Computed values

Task: estimate the DFT-r2SCAN result for Pd$_2$PtS$_3$ in P4$_2$/mmc, tetragonal.
Answer: formation enthalpy -0.49 eV per atom

Q: What does DFT-r2SCAN give for NiCrO$_2$ in P2$_1$/m, monoclinic (remark: the magnetic order is undecided)?
A: The saturation magnetization is 0.54 T, the abs((N_↑ − N_↓)/(N_↑ + N_↓)) at E$_F$ is 100 % and the energetic preference for ferromagnetism over the lowest-lying alternative ordering is -27 meV per magnetic atom.

Q: What does r2SCAN+rVV10 give for Cs$_8$HgTl$_4$In$_6$ in R3c, rhombohedral?
A: The shear modulus μ is 7 GPa and the tensile modulus is 17 GPa.

Task: estimate the r2SCAN, of the electrons alone, at long wavelengths result for SrAl$_2$O(BO$_3$)$_2$ in P$\bar{6}$, hexagonal.
Answer: birefringence Δn 0.064 and refractive index (RI) 1.538

Task: estimate the DFT-r2SCAN result for CaAlO(BO$_3$) in Ccc2, orthorhombic.
Answer: total (electronic + ionic) dielectric constant 6.5

Q: What does r2SCAN+rVV10 give for a CsBiO$_3$(10$\bar{1}$0) slab in P6$_3$/mmc, hexagonal?
A: The VBM depth below vacuum is 5.71 eV.

Task: estimate the DFT-r2SCAN result for CuInSeS in Pmm2, orthorhombic.
Answer: density ρ 5.26 g/cc, E$_{hull}$ (compound itself excluded from the hull) 7 meV/atom and E$_{coh}$ per atom 3.54 eV per atom

Q: What does r2SCAN+U give for K$_5$Cu$_3$O$_4$ in P2$_1$, monoclinic?
A: The formation enthalpy is -1.17 eV per atom.

Task: estimate the DFT-r2SCAN result for Ni$_2$Cu$_5$Be in P4/mmm, tetragonal (spin-orbit: if heavy).
Answer: electrical resistivity of a square nanowire 8 nm wide at room temperature (r2SCAN, with any SOC correction) 11.6 μΩ·cm

Q: What does AMSET without the carriers' screening of phonons (r2SCAN's bands fitted to HSE06's, with spin-orbit coupling) give for Cd$_2$AuGaTe$_4$ in I$\bar{4}$, tetragonal (temperature: 600, bands: hse06, carriers: holes, doping: 19)?
A: The μ$_h$ (AMSET, 600 K) is 39 cm²/Vs, the AMSET-calculated p-type mobility at 600 K along the axis with the second-highest mobility is 38 cm²/Vs, the relative contribution of polar optical phonons to hole scattering in the pure crystal at 600 K is 94 %, the hole POP scattering rate at 600 K (undoped crystal) is 82.0 per ps, the AMSET-calculated mobility at 600 K for a hole concentration of 10¹⁹ cm⁻³ is 34 cm²/Vs and the AMSET electrical conductivity at 600 K for a hole concentration of 10¹⁹ cm⁻³ is 55 S/cm.

Q: What does Boltzmann equation in r2SCAN+rVV10 give for NbRhGe in Pnma, orthorhombic (remark: without scattering by electrons; metallic, and in good metals electrons carry most of the heat; the lattice part leaves out scattering by electrons, so may be too high)?
A: The κ$_L$ anisotropy (max/min) at room temperature from the r²SCAN phonon BTE is 1.15, the lowest directional κ$_L$ at room temperature (r2SCAN, phonon BTE) is 9.15 W m⁻¹ K⁻¹, the BTE-calculated mean phonon thermal conductivity κ$_{ph}$ at room temperature using the r²SCAN functional is 10.07 W m⁻¹ K⁻¹ and the average κ$_{lat}$ (r2SCAN+vdW, 300 K, grain size 20 nm) is 3.1 W m⁻¹ K⁻¹.

Q: What does DFT-HSE06 give for ScTa$_3$S$_6$ in R32, rhombohedral?
A: The magnetic moment per atom is 0.00 μB per atom.

Q: What does the Hubbard-I limit (on PBEsol, with multiplets scaled to measurement) give for Tb3HfS6 in Pnnm?
A: The f-ion valence in the Hubbard-I approximation is 3 and the valence-band-to-f charge-transfer energy in the Hubbard-I approximation is 4.3 eV.

Q: What does DFT-r2SCAN give for PbLaBi$_3$Si$_3$O$_{13}$ in P6$_3$, hexagonal?
A: The shear modulus μ is 44 GPa and the tensile modulus is 111 GPa.

Q: What does DFT-r2SCAN give for a Cs$_3$VO$_4$(001) slab in Pmmn, orthorhombic?
A: The specific surface energy is 0.20 J/m2.

Task: estimate the DFT-r2SCAN result for KGeB$_3$ in R$\bar{3}$m, rhombohedral.
Answer: density ρ 3.57 g/cc, E$_{hull}$ (compound itself excluded from the hull) 32 meV/atom and E$_{coh}$ per atom 4.75 eV per atom